crystal	space group	method	remark	result	measured
α-HC(NH2)2SnI3	Amm2	r2SCAN	has imaginary modes	electronic dielectric constant 6.44; refractive index n 2.54; double refraction 0.120; reflectance in the transparent region below the gap 0.189; electronic contribution to the polarizability 39.6 Å³ per formula unit; maximum polar-mode LO frequency ω$_{LO}$ 3633 cm^-1	HC(NH2)2SnI3 (Amm2): electronic permittivity 8 (film, doped, Drude-Lorentz fit of mid-infrared reflectance near 1710 cm-1)
Cs2Li3GaO4	Ibam	HSE06	-	electronic dielectric constant 3.12; refractive index n 1.77; double refraction 0.024; reflectance in the transparent region below the gap 0.077; electronic contribution to the polarizability 14.7 Å³ per formula unit	-